Calculated properties

SnGeO4 (Pnc2, No. 30) (+3% biaxial strain in the (001) plane) was studied in rev-vdW-DF2, where its theoretical smallest direct gap equals 0.736 eV. CdMg3O4 (Pm-3m, No. 221) (-1% biaxial strain in the (001) plane) was studied in PET-OMat-S (machine-learned potential), where its volume equals 10.9 Å³ per atom. AlGa4InSb6 (Cm, No. 8) was studied in r2SCAN meta-GGA (remark: doubtful: the gap is so narrow that the bands may be inverted), where its hole mass (harmonic mean over directions) equals 0.061 m_e. rhombohedral barium titanate was studied in r2SCAN meta-GGA, where its volume equals 13.1 Å³ per atom. Measurements on BaTiO3 (R3m) find a volume of 12.83 Å³/atom (diffraction). Within DFT (PBEsol), Nb2TaAsO10 (P-4, No. 81) (remark: doubtful) is found to have a hole mass (harmonic mean over directions) of 2.362 m_e. Within SCAN, octalithium stannate (Li8SnO6) (R-3, No. 148) (at 9 GPa) is found to have a mean electron mass of 0.68 electron masses. CuTlO (Cmcm, No. 63) was studied in DFT (PBE) (remark: doubtful: it relaxed to a cell whose proportions differ from the given one's by over 8%), where its mean electron mass equals 0.20 electron masses. calcite-type GaBO3 (R-3c) was studied in MACE-MPA-0 (machine-learned potential), where its volume equals 9.0 Å³ per atom. In experiments on GaBO3 (R-3c), the volume is 8.53 Å³/atom (100 K, diffraction).